DFT results

DFT (PBEsol) gives Ge6O (P-31m) (at 10 GPa) an a of 5.183 Å, a density of 6.984 g cm⁻³, an average nearest-neighbour interatomic distance of 2.248 Å, a smallest first-neighbour distance of germanium of 2.248 Å, a largest Ge–ligand distance in the first coordination shell of 2.248 Å and a change in cell volume of -9.687 %. PBE+D3(BJ) predicts that WMoS₂Se₂ (P6̄m2) (-4.5% (0001) biaxial strain) has an a of 3.067 Å, a c-axis lattice parameter of 12.67 Å, a density of 8.077 g cm⁻³, an average nearest-neighbour interatomic distance of 2.443 Å, a smallest first-neighbour distance of sulfur of 2.392 Å and a largest S–ligand distance in the first coordination shell of 2.392 Å. DFT (PBE) predicts that Zr₃CoAl₂B (Fd3̄m) has an a of 12.29 Å. When unstrained ZrSiO4 (zircon, I41/amd) is measured, a = 6.59, c = 5.94 Å. When unstrained ZrSiO4 (α, I41/amd) is measured, the density is 4.7 g/cm³. DFT (PBE) gives zircon (ZrSiO₄) (under uniaxial strain of -3% in the [110] direction) an a of 6.637 Å, a c-axis lattice parameter of 6.055 Å, a density of 4.570 g cm⁻³, an average nearest-neighbour interatomic distance of 1.721 Å, a smallest first-neighbour distance of oxygen of 1.638 Å and a largest O–ligand distance in the first coordination shell of 1.638 Å. In experiments on unstrained Sb2S3 (orthorhombic, Pnma), the density is 4.6 g/cm³. PBE+D3(BJ) predicts that Sb₂S₃ (antimony trisulfide) (R3̄m) (-0.5% (0001) biaxial strain) has an a of 3.863 Å, a c-axis lattice parameter of 27.30 Å, a density of 4.796 g cm⁻³, an average nearest-neighbour interatomic distance of 2.702 Å, a smallest first-neighbour distance of sulfur of 2.661 Å and a largest S–ligand distance in the first coordination shell of 2.868 Å. DFT (PBEsol) predicts that Fe₃Co₆InAl₂ (Immm) (-2.4% (001) biaxial strain) has an a of 3.932 Å, a lattice parameter b of 5.609 Å, a c-axis lattice parameter of 12.29 Å, a density of 8.451 g cm⁻³, an average nearest-neighbour interatomic distance of 2.396 Å and a smallest first-neighbour distance of indium of 2.473 Å. Measurements on TiPtSi (Pnma) find a = 6.335, b = 3.801, c = 7.336 Å (powder XRD, on the paper's own axes). DFT (PBEsol) predicts that TiPtSi (Pnma) has an a of 6.302 Å, a lattice parameter b of 3.780 Å, a c-axis lattice parameter of 7.325 Å, a density of 10.32 g cm⁻³, an average nearest-neighbour interatomic distance of 2.462 Å and a smallest first-neighbour distance of silicon of 2.382 Å. DFT (PBEsol) gives WMn (Cmm2) an a of 3.121 Å, a lattice parameter b of 4.248 Å, a c-axis lattice parameter of 12.12 Å, a density of 14.81 g cm⁻³, an average nearest-neighbour interatomic distance of 2.482 Å and a minimum pair distance r_min around W sites of 2.550 Å. As measured, unstrained La2Ni7 (Ce2Ni7 type, P63/mmc) has a density of 8.36 g/cm³ (X-ray density, X-ray powder diffraction). DFT (PBEsol) gives Gd2Co7-type La₂Ni₇ (+1% (0001) biaxial strain) an a of 5.001 Å, a c-axis lattice parameter of 36.03 Å, a density of 8.793 g cm⁻³, an average nearest-neighbour interatomic distance of 2.530 Å, a smallest first-neighbour distance of nickel of 2.422 Å and a largest Ni–ligand distance in the first coordination shell of 2.848 Å. r2SCAN+D3(BJ) predicts that GeGa₂Te₄ (R3̄m) (1.5 GPa) has an a of 3.900 Å, a c-axis lattice parameter of 41.53 Å, a density of 6.580 g cm⁻³, an average nearest-neighbour interatomic distance of 2.732 Å, a smallest first-neighbour distance of germanium of 2.810 Å and a largest Ge–ligand distance in the first coordination shell of 2.810 Å. DFT (PBE) predicts that Bi₄AsO₄Br (C2/m) (under uniaxial strain of -2% in the [100] direction) has an a of 12.67 Å, a lattice parameter b of 3.946 Å, a c-axis lattice parameter of 8.173 Å, a density of 8.828 g cm⁻³, an average nearest-neighbour interatomic distance of 2.433 Å and a smallest first-neighbour distance of bromine of 3.337 Å. DFT (PBE) predicts that GaAl₂As₂Sb (Cm) has an a of 13.82 Å, a lattice parameter b of 4.173 Å, a c-axis lattice parameter of 5.894 Å, a density of 4.268 g cm⁻³, an average nearest-neighbour interatomic distance of 2.516 Å and a ∠(a, c) of the conventional cell of 115.2 deg. PBE+D3(BJ) gives TaAlF5 (Immm) an a of 3.391 Å, a lattice parameter b of 7.145 Å, a c-axis lattice parameter of 7.817 Å, a density of 5.312 g cm⁻³, an average nearest-neighbour interatomic distance of 1.836 Å and a smallest first-neighbour distance of aluminum of 1.695 Å. r2SCAN meta-GGA gives a two-dimensional (2D) nanosheet of Hf₃Zr₂S₁₀ (uniaxial strain of +1% parallel to the shortest primitive vector) an a of 3.696 Å, a lattice parameter b of 31.63 Å, an average nearest-neighbour interatomic distance of 2.547 Å, a thickness d from the bottommost to the topmost atom of 2.879 Å, a smallest first-neighbour distance of hafnium of 2.536 Å and a largest Hf–ligand distance in the first coordination shell of 2.552 Å. r2SCAN meta-GGA gives K₃Cu₃As₂ (R3̄m) (-3% (0001) biaxial strain) an a of 5.571 Å, a c-axis lattice parameter of 21.00 Å, a density of 4.040 g cm⁻³, an average nearest-neighbour interatomic distance of 2.719 Å, a smallest first-neighbour distance of potassium of 3.223 Å and a largest K–ligand distance in the first coordination shell of 3.852 Å. DFT (PBE) predicts that Al2TaNbO8 (Cm) (-1% biaxial strain in the (001) plane) has an a of 16.02 Å, a lattice parameter b of 3.577 Å, a c-axis lattice parameter of 5.097 Å, a density of 5.183 g cm⁻³, an average nearest-neighbour interatomic distance of 1.841 Å and a smallest first-neighbour distance of aluminum of 1.801 Å. DFT (PBE) predicts that Mn₃SnO (P4̄m2) has an a of 4.036 Å, a c-axis lattice parameter of 4.479 Å, a density of 6.819 g cm⁻³ and an average nearest-neighbour interatomic distance of 2.230 Å. In the lab, PtFe (P4/mmm) shows a density of 15.5 g/cm³ (equiatomic permanent-magnet alloy). DFT (PBEsol) predicts that PtFe (R-3m) has an a of 2.687 Å, a c-axis lattice parameter of 12.96 Å, a density of 15.42 g cm⁻³ and an average nearest-neighbour interatomic distance of 2.660 Å. DFT (PBEsol) gives PbSnPF (Amm2) (4 GPa) an a of 3.739 Å, a lattice parameter b of 3.697 Å, a c-axis lattice parameter of 11.89 Å, a density of 7.592 g cm⁻³, an average nearest-neighbour interatomic distance of 2.581 Å and a smallest first-neighbour distance of phosphorus of 2.470 Å. Measurements on unstrained Al (Fm-3m) find a = 4.05 Å (pure aluminum) and a density of 2.6989 g/cm³ (293 K, 99.996% purity). DFT (PBEsol) gives fcc aluminum (under uniaxial strain of -2% in the [111] direction) an a of 4.004 Å, a density of 2.792 g cm⁻³, an average nearest-neighbour interatomic distance of 2.807 Å, a smallest first-neighbour distance of aluminum of 2.807 Å, a largest Al–ligand distance in the first coordination shell of 2.856 Å and a ⟨ε_⊥⟩ of 0.606 %. DFT (PBE) gives Tm₂CrB₂ (Pnma) an a of 6.785 Å, a lattice parameter b of 5.119 Å and a c-axis lattice parameter of 10.03 Å. PBE+D3(BJ) gives AuHO (Aem2) (-2.4% (100) biaxial strain) (remark: doubtful) an a of 4.183 Å, a lattice parameter b of 6.352 Å and a relative change in the (100) interplanar spacing of 2.111 %. DFT (PBEsol) gives La3Ti2N3O4 (I-4m2) (-1.5% biaxial strain in the (001) plane) an a of 3.846 Å, a c-axis lattice parameter of 20.82 Å, a density of 6.669 g cm⁻³, an average nearest-neighbour interatomic distance of 2.134 Å, a smallest first-neighbour distance of lanthanum of 2.349 Å and a largest La–ligand distance in the first coordination shell of 2.919 Å. DFT (PBEsol) predicts that HfNbO₄ (P4̄m2) (under uniaxial strain of +2.4% in the [001] direction) has an a of 3.533 Å, a c-axis lattice parameter of 5.159 Å, a density of 8.649 g cm⁻³, an average nearest-neighbour interatomic distance of 2.037 Å, a smallest first-neighbour distance of oxygen of 2.027 Å and a largest O–ligand distance in the first coordination shell of 2.620 Å.